{"compound": "β-trimagnesium diarsenide", "method": "LDA (VWN)", "theoretical direct gap Eg,dir [eV]": 0.822, "experiment": "Mg3As2 (cubic, Ia-3): band gap 2.6 eV"}
{"compound": "yttrium monoaluminate (YAlO₃)", "space_group": "R-3c", "system": "shear strain of +2.25% between the [0001] and [1-100] directions", "method": "PET-OMat-S (machine-learned potential)", "total energy per atom referenced to zero strain [meV/atom]": 1.776, "shear stress τ [GPa]": 2.455}
{"compound": "MoN₃Ti₂", "space_group": "I4/mmm", "method": "PBEsol", "unit-cell parameter a [angstrom]": 2.995, "c [angstrom]": 12.71, "calculated density [g/cm3]": 6.808, "⟨dNN⟩ [angstrom]": 2.100, "minimum distance from N to its nearest neighbors [angstrom]": 2.096, "longest N bond length in the first coordination shell [angstrom]": 2.158}
{"compound": "B₁₀Ni₁₄Sr₅", "space_group": "Fmmm", "method": "PBE", "maximum spin magnetic moment on a single atom [Bohr magnetons]": 0.000}
{"compound": "Al2S3", "space_group": "Cc", "system": "-1.5% biaxial strain in the (001) plane", "method": "PBE0@PBE", "theoretical direct gap Eg,dir [eV]": 4.717, "experiment": "unstrained Al2S3 (α, P61): band gap 4.1 eV (300 K)"}
{"compound": "BiInO₂S", "space_group": "I4mm", "method": "LDA", "theoretical bandgap [eV]": 0.19}
{"compound": "CoNiRu₂", "space_group": "P3m1", "method": "PET-OMat-S (machine-learned potential)", "bulk modulus [GPa]": 229}
{"compound": "NaCl-type cadmium(II) selenide", "system": "rock-salt (B1) input geometry", "method": "PBE+D3(BJ)", "speed of sound (longitudinal, polycrystalline) [km/s]": 3.961, "speed of sound (shear waves, polycrystal) [km/s]": 2.103, "θD from elastic constants [K]": 247.6, "experiment": "CdSe (P63mc): longitudinal speed of sound 3.57 km/s (single crystal, low temperature, resonant Brillouin scattering), transverse speed of sound 1.622 km/s (polycrystal, 295 K, ultrasonic pulse-echo), Debye temperature 182 K"}
{"compound": "GeO₈SiZr₂", "space_group": "I-4", "system": "+0.8% [100] uniaxial strain", "method": "LDA", "theoretical bandgap [eV]": 3.76}
{"compound": "L21 MnNi₂Sn", "system": "-2.25% (111) biaxial strain, out-of-plane dimension fixed", "method": "PBEsol", "⟨dNN⟩ [angstrom]": 2.527, "minimum distance from Mn to its nearest neighbors [angstrom]": 2.524, "longest Mn bond length in the first coordination shell [angstrom]": 2.600}
{"compound": "CrMnO₆Y₂", "space_group": "P-6m2", "system": "(10-10) plane strained biaxially by +1.2%", "method": "PBE", "density of states N(E) averaged over approximately EF ± 0.2 eV [states/eV per atom]": 0.232, "DOS spin polarization near EF [%]": 99.95, "maximum spin magnetic moment on a single atom [Bohr magnetons]": 3.615, "total energy per atom referenced to zero strain [meV/atom]": 2.392, "mean in-plane stress σ∥ (positive = tensile) [GPa]": 2.744}
{"compound": "CuNiVO4", "space_group": "Cmcm", "method": "PBE+U", "average volume per atom [A^3/atom]": 11.2}